Computed values

DFT (r2SCAN) predicts that Na3In2GaO6 (P-31m) (-1% uniaxial strain along [0001]) has a total (electronic + ionic) dielectric constant of 10.8.

DFT (PBEsol) gives LiBeP (F-43m) a total (electronic + ionic) dielectric constant of 11.5.

DFT (r2SCAN) gives hexagonal KLaSe2 (P6_3/mmc, #194) a total (electronic + ionic) dielectric constant of 11.8.

r2SCAN+D3(BJ) gives trigonal Zn6Se5S (P31m, #157) a total (electronic + ionic) dielectric constant of 9.0.

Measurements on unstrained LaNbO4 (C2/c) find a static permittivity of 19.3 (microwave dielectric ceramic). DFT (PBEsol) predicts that fergusonite LaNbO4 (C2/c) (-0.8% uniaxial strain along [001]) has a total (electronic + ionic) dielectric constant of 23.5.

DFT (PBEsol) predicts that Rb2AuAgTe2 (C2/m) (on the lattice of Rb2AuAgSe2) has a total (electronic + ionic) dielectric constant of 8.1.

DFT (r2SCAN) predicts that triclinic AgZn2I5 (P1, #1) (at 4.5 GPa) has a total (electronic + ionic) dielectric constant of 8.3.

DFT (r2SCAN) gives SrCaNBr (P63mc) (on the lattice of SrCaNI) a total (electronic + ionic) dielectric constant of 18.1.

DFT (PBEsol) predicts that calcium ferrite-type CaAl2O4 has a total (electronic + ionic) dielectric constant of 11.7.

When SrY2O4 (Pnma) is measured, the static permittivity is 15.4 (polycrystal, microwave measurement at 11 GHz). DFT (PBEsol) gives orthorhombic SrY2O4 (Pnma, #62) a total (electronic + ionic) dielectric constant of 20.2.

When unstrained BN (phase not stated) is measured, the static permittivity is 7.1 (298 K, from infrared measurement). DFT (PBEsol) predicts that w-BN (+3.38% shear strain between [1-100] and [11-20]) has a total (electronic + ionic) dielectric constant of 6.9.

DFT (PBEsol) predicts that Ba4SeTe3 (Pmmm) (-0.8% biaxial strain in the (001) plane) has a total (electronic + ionic) dielectric constant of 13.7.

DFT (r2SCAN) gives rhombohedral Sc3GaAlN5 (R3m, #160) (-1.5% uniaxial strain along [0001]) a total (electronic + ionic) dielectric constant of 11.3.

DFT (PBEsol) gives monoclinic SrPb5Te6 (C2/m, #12) (at 4.5 GPa) (remark: doubtful) a total (electronic + ionic) dielectric constant of 60.2.

DFT (r2SCAN) predicts that GaGeO3 (P-31m) (-3.6% uniaxial strain along [11-20]) has a total (electronic + ionic) dielectric constant of 9.0.

DFT (PBEsol) predicts that trigonal K3Ta2BiO9 (P-3m1, #164) has a total (electronic + ionic) dielectric constant of 44.8.

DFT (r2SCAN) predicts that trigonal ZrTi2Pt3Si3 (P3m1, #156) (-2% biaxial strain in the (0001) plane) has a total (electronic + ionic) dielectric constant of 20.6.

DFT (r2SCAN) predicts that monoclinic Sr2BaCaMg2P2As2 (Cm, #8) has a total (electronic + ionic) dielectric constant of 14.9.

DFT (PBEsol) gives monoclinic Y2TeSeF2 (C2/m, #12) (+1% biaxial strain in the (010) plane) (remark: doubtful) a total (electronic + ionic) dielectric constant of 21.2.

Experimentally, HfO2 (phase not stated) has a static permittivity of 25 (gate dielectric). DFT (PBEsol) gives tetragonal HfO2 (P4_2/nmc, #137) (remark: doubtful: two programs disagree under PBEsol) a total (electronic + ionic) dielectric constant of 81.9.

DFT (PBEsol) gives triclinic NaTe (P-1, #2) (remark: doubtful: two programs disagree under PBEsol) a total (electronic + ionic) dielectric constant of 19.7.

r2SCAN+D3(BJ)-ATM gives orthorhombic CsRbLi2Zn2O4 (C222, #21) (+2% uniaxial strain along [001], other dimensions held) a total (electronic + ionic) dielectric constant of 13.2.

DFT (r2SCAN) predicts that delafossite AgAlO2 (R-3m) (+4.5% shear strain between [0001] and [11-20]) has a total (electronic + ionic) dielectric constant of 10.1.

DFT (PBEsol) predicts that monoclinic Y2C3N6 (C2/m, #12) (+2.4% biaxial strain in the (001) plane) has a total (electronic + ionic) dielectric constant of 11.6.

As measured, unstrained ZnSe (zincblende, F-43m) has a static permittivity of 9.2. DFT (PBEsol) predicts that wurtzite ZnSe (P63mc) (-4.5% biaxial strain in the (10-10) plane, other dimensions held) has a total (electronic + ionic) dielectric constant of 9.1.

DFT (PBEsol) gives triclinic InBi3Ta4O16 (P1, #1) a total (electronic + ionic) dielectric constant of 45.6.

DFT (PBEsol) gives trigonal HfZr2SiC4 (P3m1, #156) (+0.75% biaxial strain in the (11-20) plane) (remark: doubtful) a total (electronic + ionic) dielectric constant of 22.2.

DFT (r2SCAN) predicts that CsAgBr2 (P4/nmm) has a total (electronic + ionic) dielectric constant of 8.0.

r2SCAN+D3(BJ)-ATM predicts that KAuF6 (R-3) has a total (electronic + ionic) dielectric constant of 4.9.

DFT (r2SCAN) gives Zr3GeO8 (I-42m) (+2% biaxial strain in the (110) plane) a total (electronic + ionic) dielectric constant of 23.9.

DFT (PBEsol) predicts that orthorhombic YTaN2O (Pmc2_1, #26) has a total (electronic + ionic) dielectric constant of 42.9.

DFT (PBEsol) predicts that tetragonal MgInAlTe4 (I-4, #82) (+2% uniaxial strain along [100]) has a total (electronic + ionic) dielectric constant of 11.1.